Computed values

RPA, on RPBE's structures predicts that a Pt8Te(0001) slab (space group P-3m1) (sites: 1) has an adsorption energy of H in the RPA of -0.33 eV, an adsorption energy of OOH in the RPA of 4.22 eV and an adsorption energy of H less that of OOH in the RPA of -4.55 eV. DFT-r2SCAN gives an Al3RhO6(010) slab (space group Pc) a surface energy of 3.52 J/m². DFT-HSE06 predicts that Y3ScO6 (space group Ia-3) has a theoretical least direct gap of 5.36 eV and a theoretical band gap with spin-orbit coupling of 5.35 eV. r2SCAN+rVV10 gives HgCd6Te7 (space group R3) a magnetic moment of 0.00 μB per atom. DFT-HSE06 gives CsMgCl3 (space group P63/mmc) a theoretical least direct gap of 6.83 eV and a theoretical band gap with spin-orbit coupling of 6.83 eV. Experiment gives it a band gap of 8.5 eV. DFT-r2SCAN gives SrMo4Re2Se8 (space group P-1) a volume of 21.6 Å³ per atom. r2SCAN+rVV10 predicts that vacancy-ordered double perovskite K2TiCl6 has a volume of 25.2 Å³ per atom. Experiment gives it a volume of 26.08 Å³/atom (diffraction). r2SCAN+rVV10 gives PtAg2 (space group Immm) a magnetic moment of 0.00 μB per atom. G0W0 with spin-orbit coupling predicts that ZnGa2SiAs4 (space group I-42m) has a theoretical band gap of 1.81 eV. optB86b-vdW gives In5O5(OH)Cl4 (space group P21/m) a density of 4.63 g/cm³ and an energy above competing phases of 32 meV/atom. DFT-HSE06 gives Ra2MgH2O2 (space group I4/mmm) a formation energy of -1.64 eV per atom. r2SCAN+rVV10 gives SrLa2Y5NiBi6S2 (space group P63mc) a volume of 28.8 Å³ per atom. r2SCAN+rVV10 gives CsIn2SbTe2 (space group P-4m2) a bulk modulus of 28 GPa. band alignment (HSE06, as a correction to r2SCAN+rVV10) gives the (100) surface of CsCuWS4 (space group I-4) (against: water) a margin for making hydrogen at pH 7 by HSE06 of 0.49 eV, a margin for making oxygen at pH 7 by HSE06 of 0.94 eV and a limiting margin for splitting neutral water by HSE06 at the most stable face of 0.49 eV. r2SCAN+rVV10 predicts that Sr4PdSe3 (space group R-3m) has a formation energy of -1.86 eV per atom. DFT-r2SCAN gives Zr3O3N2 (space group C2) a formation energy of -2.86 eV per atom.